| Compound | Symmetry | Case | Method | Remark | Result | experiment |
|---|---|---|---|---|---|---|
| ordered MoGe0.5Si1.5 | Amm2, #38 | (010) surface plane, 9.1 Å film | PBEsol | - | surface energy 2.27 J/m² | - |
| TaNbW2S2O6 | Cm, #8 | - | PBEsol | doubtful: the cell and its end members may not have kept one structure | energy of mixing from TaNbW2O8 and TaNbW2S8 in the Cmm2 structure 142.9 meV/atom | - |
| HfTiZr2O8 | C222, #21 | - | r²SCAN | doubtful: it includes the strain energy of another functional's geometry | formation energy -3.67 eV per atom | - |
| Mg2ZnCl6 | - | isolated sheet | GLLB-SC | - | theoretical band gap 7.62 eV | - |
| Sc2AlN3 | P-3m1, #164 | - | PBEsol | - | theoretical widest gap near the Fermi level 0.297 eV; theoretical gap between filled and empty levels 0.297 eV | - |
| ferroelectric orthorhombic zirconium dioxide | - | - | PBEsol | - | lattice constant a 5.246 Å; lattice constant b 5.039 Å; lattice constant c 5.059 Å; density 6.120 g/cm³; mean distance to the nearest neighbour 2.060 Å; shortest distance between two atoms 2.029 Å | a = 5.26, b = 5.068, c = 5.077 Å (diffraction, on the paper's own axes); ZrO2 (monoclinic, P21/c): density 5.83 g/cm³ (theoretical density) |
| Ba2LaCu3O7 (La-123) | Pmmm, #47 | nitrogen atom occupying an oxygen lattice site (N_O) (site 4 of 4), 1 in 14 | PBE+rVV10L | doubtful: it includes the strain energy of another functional's geometry | substitution energy 4.25 eV | - |
| Li | Fm-3m | - | PBE | - | lattice constant a 4.326 Å; density 0.570 g/cm³; mean distance to the nearest neighbour 3.059 Å; mean distance from Li to its 12 nearest neighbours 3.059 Å | a = 4.4 Å (fcc, 78 K, cold worked), density 0.5445 g/cm³ (ccp, 78 K) |